DFT results

## trigonal Pt2 S2 Te4 Zr1 (P3m1), external pressure of 1.5 GPa
optB88-vdW results
mean atomic volume: 24.2 Å³ per atom

## cubic Mn2 W1 (Fd-3m)
r2SCAN+rVV10 results
mean atomic volume: 12.0 Å³ per atom

## tetragonal C1 N3 Nb3 Ti1 (P4mm)
r2SCAN results
mean atomic volume: 10.6 Å³ per atom

## cubic As1 Ba1 Na1 (F-43m)
r2SCAN results
mean atomic volume: 34.9 Å³ per atom

## monoclinic As2 B3 Ga1 Sb2 (Cm), uniaxial strain ε = +2% along [010]
PET-OMAD-S (machine-learned potential) results
mean atomic volume: 17.9 Å³ per atom

## tetragonal Bi3 Ga2 In1 (I-4m2)
r2SCAN results
mean atomic volume: 34.2 Å³ per atom

## AlB2-type scandium diboride (P6/mmm), ε_biax = -0.8% in the (0001) plane
HSE12s results
mean atomic volume: 9.8 Å³ per atom
experiment: unstrained ScB2 (P6/mmm): volume 10.08 Å³/atom (diffraction)

## rhombohedral Be3 S3 Se2 Zn2 (R3m)
mBEEF results
mean atomic volume: 17.7 Å³ per atom

## trigonal Lu3 S2 Te1 (P-3m1)
r2SCAN results
mean atomic volume: 21.8 Å³ per atom

## Ag2AlIn (R3m)
PBEsol results
mean atomic volume: 19.4 Å³ per atom

## 2H-zinc(II) sulfide, uniaxial strain ε = +2.25% along [1-100]
r2SCAN results
mean atomic volume: 19.8 Å³ per atom
experiment: unstrained ZnS (P63mc): volume 19.81 Å³/atom (diffraction)

## Bi4O7 (P-1)
r2SCAN-L results
mean atomic volume: 15.7 Å³ per atom
experiment: volume 15.47 Å³/atom (diffraction)